When tetragonal Sc$_{2}$PdRh (No. 123) is calculated with DFT-r2SCAN, the ρ(300 K) is 8.6 micro-ohm cm.

When orthorhombic TaW$_{3}$CN$_{3}$ (No. 25) (using the VW$_{3}$CN$_{3}$ cell parameters) is calculated with DFT-PBEsol, the ρ(300 K) is 18.2 micro-ohm cm.

When orthorhombic Ti$_{2}$CSi (No. 26) is calculated with DFT-PBEsol (remark: doubtful), the ρ(300 K) is 28.9 micro-ohm cm.

We ran DFT-PBEsol on cubic Ti$_{6}$In$_{2}$N (No. 225) (remark: doubtful) and found that its ρ(300 K) is 543.7 micro-ohm cm.

We ran DFT-PBEsol on orthorhombic La$_{2}$PdPt (No. 38) (using the La$_{2}$PdCu cell parameters) and found that its ρ(300 K) is 18.7 micro-ohm cm.

When rhombohedral Ta$_{2}$V$_{3}$Ge (No. 166) is calculated with DFT-r2SCAN, the ρ(300 K) is 72.7 micro-ohm cm.

We ran DFT-PBEsol on orthorhombic Sc$_{3}$ZrN$_{4}$ (No. 65) and found that its ρ(300 K) is 10.5 micro-ohm cm.

When BaScMg (Imma) is calculated with DFT-PBEsol, the ρ(300 K) is 128.0 micro-ohm cm.

We ran DFT-r2SCAN on YPd6Al (P4/mmm) and found that its ρ(300 K) is 24.9 micro-ohm cm.

We ran DFT-PBEsol on fluorite-type PtGa$_{2}$ (No. 225) (+2% [001] uniaxial strain) and found that its ρ(300 K) is 11.3 micro-ohm cm. In the lab, unstrained PtGa2 (Fm-3m) shows a resistivity of 19.05 μΩ cm (single crystal, 293 K, four-probe).

We ran DFT-PBEsol on orthorhombic TaW$_{2}$Ge$_{6}$ (No. 21) and found that its ρ(300 K) is 60.8 micro-ohm cm.

When monoclinic Sr$_{2}$ZnAl$_{6}$ (No. 12) is calculated with DFT-PBEsol, the ρ(300 K) is 22.4 micro-ohm cm.

When ThCr2Si2-type LaCo$_{2}$Si$_{2}$ is calculated with DFT-PBEsol, the ρ(300 K) is 18.6 micro-ohm cm.

When tetragonal TiMo$_{5}$Sb$_{2}$ (No. 115) (using the TiV$_{5}$Sb$_{2}$ cell parameters) is calculated with DFT-r2SCAN, the ρ(300 K) is 14.8 micro-ohm cm.

We ran DFT-PBEsol on orthorhombic HfTi$_{3}$C$_{2}$N$_{2}$ (No. 47) and found that its ρ(300 K) is 19.5 micro-ohm cm.

When tetragonal Hf$_{2}$TiNbGe$_{2}$ (No. 115) is calculated with DFT-PBEsol, the ρ(300 K) is 26.9 micro-ohm cm.

We ran DFT-PBEsol on tetragonal MgAgZn$_{2}$ (No. 139) and found that its ρ(300 K) is 6.8 micro-ohm cm.

When tetragonal MgZr$_{4}$Ag (No. 123) (using the MgZr$_{4}$Cu cell parameters) is calculated with DFT-PBEsol, the ρ(300 K) is 60.6 micro-ohm cm.

When FeSi-type PdGa is calculated with DFT-PBEsol, the ρ(300 K) is 14.0 micro-ohm cm.

We ran DFT-r2SCAN on tetragonal ScTiCu$_{4}$In$_{2}$ (No. 123) and found that its ρ(300 K) is 14.9 micro-ohm cm.

We ran DFT-PBEsol on tetragonal BaCoRhGe$_{2}$ (No. 119) and found that its ρ(300 K) is 21.2 micro-ohm cm.

We ran DFT-PBEsol on rhombohedral Sr$_{2}$IrGe (No. 160) and found that its ρ(300 K) is 33.4 micro-ohm cm.

We ran DFT-r2SCAN on orthorhombic WGeSi (No. 65) and found that its ρ(300 K) is 15.0 micro-ohm cm.

When tetragonal LaAg$_{4}$Ga$_{2}$ (No. 139) is calculated with DFT-PBEsol, the ρ(300 K) is 29.2 micro-ohm cm.

When cubic AuCu$_{4}$In (No. 216) is calculated with DFT-PBEsol, the ρ(300 K) is 9.8 micro-ohm cm.

When hexagonal ordered Hf$_{0.5}$Zr$_{0.5}$N (No. 194) is calculated with DFT-PBEsol, the ρ(300 K) is 23.3 micro-ohm cm.

We ran DFT-r2SCAN on Ru2AlP (P4/mmm) and found that its ρ(300 K) is 7.1 micro-ohm cm.

We ran DFT-PBEsol on orthorhombic ordered MoAs$_{0.5}$P$_{0.5}$ (No. 44) and found that its ρ(300 K) is 31.8 micro-ohm cm.

We ran DFT-PBEsol on cubic Cu$_{7}$In (No. 225) (using the Pt$_{7}$In cell parameters) and found that its ρ(300 K) is 12.5 micro-ohm cm.

When hexagonal TaHfInC (No. 187) (using the TaNbInC cell parameters) is calculated with DFT-PBEsol, the ρ(300 K) is 23.2 micro-ohm cm.

When rhombohedral WAu$_{5}$ (No. 155) is calculated with DFT-PBEsol, the ρ(300 K) is 80.7 micro-ohm cm.

When hexagonal BaZnCu (No. 187) is calculated with DFT-r2SCAN, the ρ(300 K) is 25.1 micro-ohm cm.